At the MACE-MPA-0+D3(BJ) (machine-learned potential) level, tetragonal mercury monobromide (space group I4/mmm, #139) (+1.6% uniaxial strain along [100]) shows a mean atomic volume of 31.7 A^3/atom. In experiments on unstrained HgBr (I4/mmm), the volume is 30.00 Å³/atom (diffraction).

At the DFT (r2SCAN) level, fluorite hafnium(II) hydride (space group Fm-3m, #225) shows a mean atomic volume of 8.6 A^3/atom. In experiments on HfH2 (I4/mmm), the volume is 8.79 Å³/atom (diffraction).

According to DFT (PBEsol), hexagonal ZrSiC2 (space group P63mc, #186) has a mean atomic volume of 13.2 A^3/atom.

According to rev-vdW-DF2, hexagonal VWSe2Te2 (space group P-6m2, #187) (no spin) has a mean atomic volume of 22.3 A^3/atom.

At the SevenNet-0 (machine-learned potential) level, Ge3SiO8 (space group C2/m) shows a mean atomic volume of 9.3 A^3/atom.

At the PBE+D3 level, cubic KO4Cl (space group F-43m, #216) (at 4.5 GPa) shows a mean atomic volume of 15.5 A^3/atom. In the lab, KO4Cl (F-43m) at ambient pressure shows a volume of 17.37 Å³/atom (diffraction).

According to MACE-MPA-0 (machine-learned potential), Ga4Al2P5Sb (space group Cm) has a mean atomic volume of 22.1 A^3/atom.

At the PET-OMAD-S+D3(BJ) (machine-learned potential) level, monoclinic Hg2CdTe3 (space group C2, #5) shows a mean atomic volume of 27.8 A^3/atom.

According to PBE+U, trigonal HgPb2S2Se (space group P3m1, #156) has a mean atomic volume of 26.1 A^3/atom.

According to r2SCAN+D4, monoclinic barium bismuth oxide (space group C2/m, #12) (+2% biaxial strain in the (100) plane) has a mean atomic volume of 17.0 A^3/atom. In the lab, unstrained BaBiO3 (C2/m) shows a volume of 16.35 Å³/atom (diffraction).

According to PBE+U, cubic Ni3O4 (space group Fd-3m, #227) has a mean atomic volume of 9.1 A^3/atom.

According to rSCAN, cubic HgY (space group Pm-3m, #221) (+1% biaxial strain in the (001) plane) has a mean atomic volume of 25.7 A^3/atom. As measured, unstrained HgY (Pm-3m) has a volume of 24.92 Å³/atom (diffraction).

According to DFT (r2SCAN), monoclinic Ti2ZrHfSi8 (space group Cm, #8) has a mean atomic volume of 15.3 A^3/atom.

According to DFT (r2SCAN), tetragonal NbScBa2O6 (space group P4/mmm, #123) (-3% biaxial strain in the (001) plane) has a mean atomic volume of 13.5 A^3/atom.

According to DFT (PBE), tetragonal Al2Ga4P3Sb3 (space group P-4m2, #115) (-1.2% uniaxial strain along [110]) has a mean atomic volume of 25.0 A^3/atom.

According to DFT (PBEsol), rhombohedral Al2PAs (space group R3m, #160) (-0.5% biaxial strain in the (0001) plane) has a mean atomic volume of 21.5 A^3/atom.